Calculated properties

WC predicts that GeSi2 (P-3m1) (+3% biaxial strain in the (0001) plane) has a volume of 22.0 Å³/atom.
PET-OMat-S+D3(BJ) (machine-learned potential) gives triclinic GaPSSe3 (P1) a volume of 24.2 Å³/atom.
r²SCANh predicts that monoclinic CaAgO2 (C2/m) has a volume of 13.3 Å³/atom.
DFT-PBEsol predicts that Co3Ni (Pm-3m) has a volume of 10.4 Å³/atom.
DFT-PBEsol gives tetragonal Fe4Co5 (I4/mmm) a volume of 10.8 Å³/atom.
SOGGA11 predicts that tetragonal ZrSe (P4/nmm) (remark: doubtful: it relaxed to a cell whose proportions differ from the given one's by over 8%) has a volume of 20.0 Å³/atom.
DFT (r2SCAN) gives cubic ScAgPb (F-43m) a volume of 23.8 Å³/atom.
HISS predicts that orthorhombic ScZrIn (Cmcm) (remark: doubtful: a missing or small moment may come from starting with too little spin, or none) has a volume of 22.6 Å³/atom.
hybrid DFT (HSE06) gives rhombohedral Co4As3PSeS3 (R3) a volume of 14.3 Å³/atom.
PBEsol+U gives tetragonal NbVO5 (P4/nmm) (at p = 6 GPa) a volume of 12.7 Å³/atom.
MACE-MPA-0 (machine-learned potential) predicts that tetragonal HfTa2Ru3 (P4/mmm) has a volume of 16.3 Å³/atom.
DFT-PBEsol gives orthorhombic La2Sc3P4As (Imm2) ((010)-plane biaxial strain: +2.4%) a volume of 22.8 Å³/atom.
WC gives cubic Ti3Sn (Pm-3m) a volume of 17.4 Å³/atom.
DFT-PBEsol predicts that monoclinic PbCd3Zn2Se6 (Cm) has a volume of 26.3 Å³/atom.
DFT (r2SCAN) predicts that hexagonal GaBr2I (P63/mmc) has a volume of 40.9 Å³/atom.
DFT (r2SCAN) predicts that orthorhombic Ca2BiSb2 (Immm) ((100)-plane biaxial strain: +1.2%) has a volume of 30.9 Å³/atom.
DFT-PBEsol gives orthorhombic MnCrB2 (Amm2) a volume of 8.1 Å³/atom.
SevenNet-0 (machine-learned potential) predicts that K2PbF6 (P-3m1) has a volume of 17.2 Å³/atom.
AM05 predicts that orthorhombic Ag4Al (Immm) (at p = 5 GPa) has a volume of 15.7 Å³/atom.
rVV10 predicts that tetradymite-type Sb2SeTe2 (at p = 2 GPa) has a volume of 30.8 Å³/atom. Experiment gives Sb2SeTe2 (R-3m) at ambient pressure a volume of 30.32 Å³/atom (302 K, diffraction).
DFT-PBEsol gives monoclinic Al4Se3Po2 (C2/m) a volume of 23.1 Å³/atom.
DFT (r2SCAN) predicts that In3SbSe2 (I4/mmm) (+0.8% uniaxial strain along [110]) has a volume of 26.3 Å³/atom.
DFT-PBEsol gives orthorhombic In5As4Sb (Imm2) a volume of 29.4 Å³/atom.
hybrid DFT (HSE06) predicts that chalcopyrite CuBS2 has a volume of 14.1 Å³/atom.